Calculated properties

Calculations on MgInAlSe4 (I-4, No. 82) with r2SCAN yield an atomic volume of 27.5 Å³/atom.
With r2SCAN+D3(BJ)-ATM, we obtain for In5Ga2P5As2 (R3m, No. 160) an atomic volume of 24.6 Å³/atom.
Calculations on Ba2V3O9 (P2_1, No. 4) (+1.5% axial strain in the [001] direction) with PET-OMat-S (machine-learned potential) yield an atomic volume of 16.1 Å³/atom. In experiments on unstrained Ba2V3O9 (P21), the volume is 14.70 Å³/atom (diffraction).
Calculations on hexagonal delafossite YCuO2 with AM05 yield an atomic volume of 15.2 Å³/atom.
Calculations on ZrSSe (P3m1, No. 156) (biaxially strained by +1% in the (0001) plane) with LDA yield an atomic volume of 22.5 Å³/atom.
Calculations on PtRh4Ti5 (P4/mmm, No. 123) with r2SCAN+rVV10 yield an atomic volume of 14.8 Å³/atom.
With r2SCAN+rVV10, we obtain for AgCuPS4 (I-4, No. 82) an atomic volume of 21.1 Å³/atom.
With HSE06, we obtain for K2TiWN4 (I-4, No. 82) an atomic volume of 17.4 Å³/atom.
Calculations on BeCdSn2SbAs3 (Cm, No. 8) with PBEsol yield an atomic volume of 26.1 Å³/atom.
Calculations on HfTi2SiO8 (Imm2, No. 44) with MACE-MPA-0 (machine-learned potential) yield an atomic volume of 10.4 Å³/atom.
With r2SCAN+D3(BJ), we obtain for H2AsPZrO6 (P3m1) an atomic volume of 12.9 Å³/atom.
Calculations on rhombohedral KNbO3 (R3m) with AM05 yield an atomic volume of 12.9 Å³/atom. In the lab, KNbO3 (P4mm) shows a volume of 12.98 Å³/atom (diffraction).
Calculations on BaSr2Sb2 (P-3m1, No. 164) with PBEsol (remark: doubtful: two programs disagree under PBEsol) yield an atomic volume of 40.5 Å³/atom.
Calculations on gamma-TiCu (P4/nmm, No. 129) (biaxially strained by -1.5% in the (110) plane) with HSE06 yield an atomic volume of 13.9 Å³/atom. As measured, unstrained TiCu (P4/nmm) has a volume of 14.22 Å³/atom (diffraction).
With r2SCAN, we obtain for CuHg2GaSe4 (I-4, No. 82) an atomic volume of 25.4 Å³/atom.
Calculations on ordered Ba0.5Sr0.5O2 (Cmmm, No. 65) with BEEF-vdW yield an atomic volume of 16.2 Å³/atom.